Calculated properties

Task: estimate the PBEsol+D3(BJ) result for Ba4AsP11 (P1).
Answer: calculated band-gap energy 1.1 eV

Q: What does HSE give for ordered Zr0.5Ti0.5O2 (Pc) (at the lattice parameters of HfZrO4)?
A: The calculated band-gap energy is 4.4 eV.
When unstrained Zr0.5Ti0.5O2 (alloy, Pbcn) is measured, the band gap is 3.65 eV (diffuse reflectance at room temperature).